Q: What does LDA give for lead titanate (I4/mcm, No. 140)?
A: The mass density is 8.560 g/cm3, the mean NN distance is 2.087 Å, the lattice parameter a is 5.489 Å, the lattice parameter c is 7.804 Å and the average Pb-site bond length (12 nearest neighbors) is 2.751 Å.
In experiments on PbTiO3 (P4mm), the density is 7.9 g/cm³ (single crystal).

Task: estimate the GGA-PBEsol result for C2 Ta1 W1 (Imm2, No. 44).
Answer: V/N 10.8 Å3/atom

Task: estimate the GGA-PBEsol result for B1 La1 Pt3 (P6/mmm, No. 191) (+1.6% biaxial strain in the (0001) plane).
Answer: density of electronic states g(E) within roughly 0.2 eV on either side of the Fermi level 0.552 states/eV per atom, strain-induced change in total energy 7.055 meV/atom and average in-plane stress (σ_xx + σ_yy)/2 (tensile > 0) 4.066 GPa

Q: What does AM05 give for molybdenum mononitride (P6̄m2, No. 187) (on the lattice of NbN)?
A: The density of electronic states g(E) within roughly 0.2 eV on either side of the Fermi level is 0.590 states/eV per atom and the average band velocity magnitude at E_F is 5.779 10⁵ m/s.

Q: What does PET-OMat-S (machine-learned potential) give for Al2 C4 Mo3 Ti3 (P3̄m1, No. 164)?
A: The V/N is 12.6 Å3/atom.

Task: estimate the BLYP result for L10 NiPt (P4/mmm).
Answer: density of electronic states g(E) within roughly 0.2 eV on either side of the Fermi level 1.520 states/eV per atom, average band velocity magnitude at E_F 3.185 10⁵ m/s, near-E_F spin polarization -63.95 %, isotropic shear modulus μ (Hill approximation) 79.35 GPa, Young's modulus (Voigt–Reuss–Hill average) 210.9 GPa and C11 316.9 GPa

Task: estimate the GGA-PBE result for Ga1 In1 O3 (R32, No. 155) (-1% biaxial strain in the (11-20) plane).
Answer: out-of-plane strain normal to (112̄0) 0.871 %

Q: What does WC give for Ga1 La1 Li2 (Fm3̄m, No. 225) (remark: doubtful)?
A: The density of electronic states g(E) within roughly 0.2 eV on either side of the Fermi level is 0.292 states/eV per atom.

Q: What does GGA-PBEsol give for Ga2 In1 P3 (I4̄m2, No. 119)?
A: The V/N is 21.8 Å3/atom.

Task: estimate the rev-vdW-DF2 result for Ge2 S1 Se2 Sn2 Te1 (Pm, No. 6).
Answer: shortest center-to-vertex distance in the Se coordination polyhedron 2.568 Å and first-shell Se bond distance (max.) 2.814 Å

Task: estimate the rigid-ion Morse (force field) result for Ba3 O9 Sn1 Ti2 (Pmm2, No. 25) (+4.5% uniaxial strain along [010], other dimensions held) (remark: doubtful).
Answer: strain-induced change in total energy 17.75 meV/atom and uniaxial stress σ (positive in tension) 8.850 GPa

Task: estimate the GGA-PBEsol result for Cd2 Mg1 S3 (I4̄m2, No. 119) (on the lattice of Cd2MgSe3) (remark: without LO-TO splitting).
Answer: maximum zone-center phonon frequency (no LO-TO splitting) 293 cm^-1

Task: estimate the GGA-PBEsol result for a sheet of VW2S3Se3 (on the lattice of NbW2S3Se3).
Answer: computed energy gap 0.00 eV

Q: What does PET-OMat-S (machine-learned potential) give for Ge1 Ir2 Pd2 Si3 (Pm, No. 6)?
A: The lowest ω_opt(Γ) (< 0 if imaginary) is 81.39 cm^-1.

Q: What does GGA-PBE give for Ge2 N2 O1 (Cmc2₁, No. 36) (+2.4% biaxial strain in the (100) plane)?
A: The computed lowest direct band-gap energy E_dir is 2.385 eV.

Task: estimate the AM05 result for an isolated sheet of Se4 Sn1 Ta1.
Answer: work function 5.31 eV

Q: What does r2SCAN+rVV10 give for Nb1 P2 Ta1 (P6̄m2, No. 187) (at 8 GPa)?
A: The V/N is 15.2 Å3/atom.

Q: What does SCAN give for S1 Sn4 Te7 (P3m1, No. 156)?
A: The density of electronic states g(E) within roughly 0.4 eV on either side of the Fermi level is 0.535 states/eV per atom.

Q: What does MACE-MPA-0+D3(BJ) (machine-learned potential) give for Al1 Cu1 O6 Ti2 (R3, No. 146) (-2% uniaxial strain along [1-100])?
A: The V/N is 9.8 Å3/atom.

Task: estimate the GGA-PBE result for Hf1 O8 Zr3 (P4̄m2, No. 115) (-2.4% biaxial strain in the (001) plane, other dimensions held).
Answer: conduction-band effective mass 0.93 mₑ

Task: estimate the GGA-PBEsol result for a sheet of Zn2PCl (remark: doubtful).
Answer: E_vac − E_CBM 4.00 eV

Task: estimate the r²SCAN result for Co1 Na2 O4 Ru1 (C2/m, No. 12).
Answer: total magnetic moment per atom 0.62 μ_B/atom

Q: What does GGA-PBE give for Ga2S2Te (I4/mmm)?
A: The density of electronic states g(E) within roughly 0.2 eV on either side of the Fermi level is 0.699 states/eV per atom.

Q: What does SevenNet-l3i5 (machine-learned potential) give for Ni2 Pd1 Ru1 Si4 (Pm, No. 6) (remark: doubtful: it relaxed to a cell whose proportions differ from the given one's by over 8%)?
A: The isotropic shear modulus μ (Hill approximation) is 46.99 GPa and the Young's modulus (Voigt–Reuss–Hill average) is 128.9 GPa.

Task: estimate the GGA-PBE result for MnFe3 (Cmmm) (remark: doubtful: it includes the strain energy of another functional's geometry).
Answer: ΔE_f 0.08 eV/atom

Task: estimate the SevenNet-0 (machine-learned potential) result for As1 F1 Hg2 (P3m1, No. 156) (remark: without LO-TO splitting).
Answer: maximum zone-center phonon frequency (no LO-TO splitting) 253 cm^-1

Q: What does r²SCAN give for cubic lanthanum aluminate (remark: without LO-TO splitting)?
A: The maximum zone-center phonon frequency (no LO-TO splitting) is 664 cm^-1.

Task: estimate the HSE result for Ba2 H6 Li1 Na1 Pd2 (P3̄m1, No. 164).
Answer: computed lowest direct band-gap energy E_dir 2.610 eV

Q: What does GGA-PBEsol give for FePtNi6 (P4/mmm) (+1% biaxial strain in the (110) plane, other dimensions held)?
A: The density of electronic states g(E) within roughly 0.2 eV on either side of the Fermi level is 1.266 states/eV per atom, the near-E_F spin polarization is -63.42 %, the largest on-site spin moment is 2.836 μ_B, the strain-induced change in total energy is 3.425 meV/atom and the average in-plane stress (σ_xx + σ_yy)/2 (tensile > 0) is 5.166 GPa.

Q: What does PET-OMAD-S (machine-learned potential) give for C2 Ta1 Ti1 (R3̄m, No. 166)?
A: The V/N is 10.4 Å3/atom.

Q: What does PET-OMat-S (machine-learned potential) give for C2 Co1 Ni1 O6 (R3̄, No. 148) (remark: without LO-TO splitting)?
A: The maximum zone-center phonon frequency (no LO-TO splitting) is 1392 cm^-1.

Task: estimate the GGA-PBE result for AlB2-type yttrium diboride (P6/mmm, No. 191) (+1% biaxial strain in the (0001) plane).
Answer: V/N 12.3 Å3/atom
In experiments on unstrained YB2 (P6/mmm), the volume is 11.98 Å³/atom (diffraction).